First-principles data

r²SCAN run on cubic YPd3S4 (Pm-3n, #223) finished: unit-cell edge length a = 6.672 Å; vs expt.: a = 6.635 Å (NaPt3O4 type, powder diffraction)
r2SCAN+rVV10 run on perovskite SrTiO3 containing 1 Sr vacancy and 2 interstitial H per 8 formula units, most stable of the arrangements considered, mechanically free, symmetry Pm, pseudocubic a, b, c from shortest to longest (remark: not checked against measurements) finished: lattice parameter along the a axis = 3.877 Å, lattice constant b = 3.911 Å, unit-cell edge length c = 3.918 Å, formula-unit volume = 59.40 Å³, mean octahedron–anion–octahedron bond angle = 166.1 degrees, max(abs(α − 90°), abs(β − 90°), abs(γ − 90°)) = 0.1 degrees
LDA run on zinc- and tungsten-codoped wurtzite AlN, with 12.5% and 4.17% of cation sites occupied, respectively, zero external stress, random alloy modelled by one Al40Zn6W2N48 SQS (remark: not checked against measurements) finished: cell parameter a = 3.123 Å, cell parameter c = 4.978 Å
LDA run on Sc-doped polar orthorhombic ZrO2 (Pca2₁) with Sc on 6.25% of cation sites and charge-compensating vacancies on 1.56% of O sites, (111) film, -1% biaxial strain, one Zr30Sc2O63 SQS (remark: not checked against measurements) finished: cell parameter a = 5.177 Å, b = 4.992 Å, cell parameter c = 5.034 Å
PBEsol run on rock-salt Al0.83Sc0.17N doped with 4.17 at.% In (cation basis), zero external stress, random alloy modelled by one Al38Sc8In2N48 SQS (remark: not checked against measurements) finished: cell parameter a = 4.163 Å
r²SCAN run on YZn12 (I4/mmm) finished: unit-cell edge length a = 8.747 Å, cell parameter along the c axis = 5.131 Å; vs expt.: a = 8.875, c = 5.192 Å (diffraction)
HSE06 run on ZrO2 in the polar orthorhombic Pca2_1 structure with Y replacing 6.25% and Gd replacing 6.25% of the cations, charge-balanced by vacancies on 3.12% of the O sites, zero external stress, random alloy modelled by one Zr28Y2Gd2O62 SQS (remark: not checked against measurements; a more distorted form of the stress-free polar phase is lower) finished: cell parameter a = 5.288 Å, b = 5.103 Å, cell parameter c = 5.157 Å
LDA run on zb-Al0.75Sc0.25N:Gd with Gd on 8.33% of cation sites, zero external stress, random alloy modelled by one Al32Sc12Gd4N48 SQS (remark: not checked against measurements) finished: cell parameter a = 4.529 Å
r²SCAN run on polar Pca2₁ HfO2 with cation-site fractions of 3.12% Al and 3.12% Ta, zero external stress, random alloy modelled by one Hf30AlTaO64 SQS (remark: not checked against measurements) finished: cell parameter a = 5.248 Å, b = 5.012 Å, cell parameter c = 5.048 Å
r2SCAN+rVV10 run on perovskite SrTiO3 with 3 Ba for Sr in 4 formula units, lowest arrangement found, (001) film at +1% biaxial strain, space group Pmm2, pseudocubic axes a ≤ b (remark: not checked against measurements; for one orientation of the dopants) finished: lattice parameter along the a axis = 4.018 Å, lattice constant b = 4.018 Å, unit-cell edge length c = 3.930 Å, formula-unit volume = 63.44 Å³, mean octahedron–anion–octahedron bond angle = 172.5 degrees
LDA run on NaCl-type AlN with 4.17% Ca and 2.08% Ta substitution on the cation sublattice, zero external stress, random alloy modelled by one Al45Ca2TaN48 SQS (remark: not checked against measurements) finished: cell parameter a = 4.061 Å
r²SCAN run on rock salt Al0.67Sc0.33N with Si on 12.5% of the cation sites and compensating vacancies on 4.17% of the cation sites, stress-free, one quasi-random Al24Sc16Si6N48 cell (remark: not checked against measurements) finished: cell parameter a = 4.206 Å
r2SCAN+rVV10 run on layered hexagonal (held flat) ZnO with Mg on 16.7% of the cation sites, clamped to the wurtzite phase's (0001) plane at +1% biaxial strain, one quasi-random Zn40Mg8O48 cell (remark: not checked against measurements) finished: cell parameter a = 3.264 Å, cell parameter c = 4.690 Å
PBEsol run on ferroelectric orthorhombic (Pca2_1) HfO2 with 3.12% uncompensated oxygen vacancies (per O site), (111) epilayer, biaxial strain ε_∥ = -2%, cell contents Hf32O62 (remark: not checked against measurements) finished: cell parameter a = 5.178 Å, b = 4.976 Å, cell parameter c = 4.989 Å
r2SCAN+rVV10 run on TiO2 in the rutile structure with Lu on 1 of the Ti sites and H on 1 of the interstitial sites in 8 formula units, lowest-energy config. found, stress = 0, SG P1, ideal rutile axes, a ≤ b (remark: not checked against measurements) finished: lattice parameter along the a axis = 4.601 Å, lattice constant b = 4.720 Å, unit-cell edge length c = 3.013 Å, formula-unit volume = 32.68 Å³, max(abs(α − 90°), abs(β − 90°), abs(γ − 90°)) = 2.3 degrees
PBEsol run on anatase TiO2 with 4 Ta_Ti + 1 Ti vacancy per 12 f.u., minimum-energy configuration among those examined, symmetry P1, at zero applied stress, ideal anatase axes ordered a ≤ b (remark: not checked against measurements) finished: lattice parameter along the a axis = 3.834 Å, lattice constant b = 3.853 Å, unit-cell edge length c = 9.548 Å, formula-unit volume = 35.27 Å³, max(abs(α − 90°), abs(β − 90°), abs(γ − 90°)) = 0.1 degrees